With DFT (r2SCAN), we obtain for InCoF₆ (R3̄, no. 148) (remark: doubtful: the run may have ended in a false, metastable or unconverged electronic or spin state; without LO-TO splitting) a highest optical phonon frequency at Γ of 605 1/cm.
With DFT (PBEsol), we obtain for Mg₂CdZn₃Se₆ (P3m1, no. 156) (remark: without LO-TO splitting) a highest optical phonon frequency at Γ of 326 1/cm.
Calculations on Ti2Nb2VN5 (P3m1) with DFT (PBEsol) (remark: without LO-TO splitting) yield a highest optical phonon frequency at Γ of 645 1/cm.
With DFT (r2SCAN), we obtain for BaSrO₄ (Cmmm, no. 65) (-1% (100) biaxial strain) (remark: without LO-TO splitting) a highest optical phonon frequency at Γ of 939 1/cm.
Calculations on Y₂CuIn (Fm3̄m, no. 225) with PET-OMat-S (machine-learned potential) (remark: without LO-TO splitting) yield a highest optical phonon frequency at Γ of 144 1/cm.
With DFT (r2SCAN), we obtain for MgZnCdSe₃ (P1, no. 1) (remark: without LO-TO splitting) a highest optical phonon frequency at Γ of 292 1/cm.
With DFT (PBEsol), we obtain for InCrO₂ (R3̄m, no. 166) (remark: without LO-TO splitting) a highest optical phonon frequency at Γ of 507 1/cm.
With DFT (PBEsol), we obtain for In3Ga2AsBi4 (Imm2) (remark: without LO-TO splitting) a highest optical phonon frequency at Γ of 188 1/cm.
With DFT (PBEsol), we obtain for CsNa₂LaCl₆ (R3, no. 146) (lattice fixed to that of CsNa₂YCl₆) (remark: without LO-TO splitting) a highest optical phonon frequency at Γ of 251 1/cm.
Calculations on BaPdZnIn (R3m, no. 160) (lattice fixed to that of BaAuZnIn) with hybrid DFT (HSE06) (remark: without LO-TO splitting) yield a highest optical phonon frequency at Γ of 159 1/cm.
With DFT (PBEsol), we obtain for CsCuTe (P6̄m2, no. 187) (remark: without LO-TO splitting) a highest optical phonon frequency at Γ of 176 1/cm.
Calculations on CdHgS₂ (I4̄2d, no. 122) (+1.5% (100) biaxial strain) with Stillinger-Weber (force field) (remark: without LO-TO splitting) yield a highest optical phonon frequency at Γ of 364 1/cm.
Calculations on Ir₄Cu₃ (R3, no. 146) (at 10 GPa) with hybrid DFT (HSE06) (remark: without LO-TO splitting) yield a highest optical phonon frequency at Γ of 244 1/cm.
With DFT (PBEsol), we obtain for TiAu2 (I4/mmm) (remark: without LO-TO splitting) a highest optical phonon frequency at Γ of 228 1/cm.
With r2SCAN+D3(BJ), we obtain for Cs2GeF2Cl4 (I4/mmm) (at 2 GPa) (remark: without LO-TO splitting) a highest optical phonon frequency at Γ of 574 1/cm.
With PET-OMat-S (machine-learned potential), we obtain for sodium aluminate (I4̄2d, no. 122) (lattice fixed to that of NaGaO₂) (remark: without LO-TO splitting) a highest optical phonon frequency at Γ of 753 1/cm.
With r2SCAN+D3(BJ), we obtain for WNb3SSe7 (P3m1) (remark: without LO-TO splitting) a highest optical phonon frequency at Γ of 373 1/cm.
With DFT (r2SCAN), we obtain for HfSn₂GeO₈ (Cmm2, no. 35) (remark: without LO-TO splitting) a highest optical phonon frequency at Γ of 801 1/cm.
Calculations on W₂CSi (Pmm2, no. 25) with PET-MAD-S 1.6 (machine-learned potential) (remark: without LO-TO splitting) yield a highest optical phonon frequency at Γ of 607 1/cm.
With SevenNet-l3i5 (machine-learned potential), we obtain for In₅AlP₄Sb₂ (P3m1, no. 156) ([11̄00] axis strained uniaxially by +0.75%) (remark: without LO-TO splitting) a highest optical phonon frequency at Γ of 408 1/cm.
Calculations on Hf₂N₂Se (P6₃/mmc, no. 194) with hybrid DFT (HSE06) (remark: without LO-TO splitting) yield a highest optical phonon frequency at Γ of 658 1/cm.
Calculations on Ta₂PtPd (Cmmm, no. 65) (+0.5% (001) biaxial strain) with optB88-vdW (remark: without LO-TO splitting) yield a highest optical phonon frequency at Γ of 193 1/cm.
Calculations on CsCaH₂F (P4/mmm, no. 123) with PET-MAD-S 1.6+D3(BJ) (machine-learned potential) (remark: without LO-TO splitting) yield a highest optical phonon frequency at Γ of 1065 1/cm.
With DFT (LDA), we obtain for LaScNi₂Sn₂ (P3̄m1, no. 164) (remark: without LO-TO splitting) a highest optical phonon frequency at Γ of 229 1/cm.
Calculations on HfRh₂Cu (P4/mmm, no. 123) with PET-OMat-S (machine-learned potential) (remark: without LO-TO splitting) yield a highest optical phonon frequency at Γ of 203 1/cm.
Calculations on lanthanum oxybromide (P4/nmm, no. 129) with optB88-vdW (remark: without LO-TO splitting) yield a highest optical phonon frequency at Γ of 438 1/cm.
Calculations on Hf₂TiSe₃Te₃ (P3m1, no. 156) (at 1 GPa) with rVV10 (remark: without LO-TO splitting) yield a highest optical phonon frequency at Γ of 252 1/cm.
Calculations on RhCu₂In (P4/mmm, no. 123) ([001] axis strained uniaxially by +1.2%) with hybrid DFT (HSE06) (remark: without LO-TO splitting) yield a highest optical phonon frequency at Γ of 220 1/cm.
With DFT (r2SCAN), we obtain for Al₂BP₃ (I4̄m2, no. 119) ([001]–[110] shear strain: +4.5%) (remark: without LO-TO splitting) a highest optical phonon frequency at Γ of 653 1/cm.
Calculations on Pd₂In₃ (P3̄m1, no. 164) (-2.4% (0001) biaxial strain, out-of-plane dimension fixed) with DFT (r2SCAN) (remark: doubtful: the k-mesh, or the interpolation on it, may be too coarse; without LO-TO splitting) yield a highest optical phonon frequency at Γ of 196 1/cm.
Calculations on MgCdGa₄O₈ (F4̄3m, no. 216) with PET-MAD-S 1.6 (machine-learned potential) (remark: without LO-TO splitting) yield a highest optical phonon frequency at Γ of 747 1/cm.
Calculations on B1 gallium nitride ([001] axis strained uniaxially by -1%) with DFT (PBEsol) (remark: without LO-TO splitting) yield a highest optical phonon frequency at Γ of 293 1/cm. When unstrained GaN (F-43m) is measured, the highest zone-centre phonon is 552 cm⁻¹.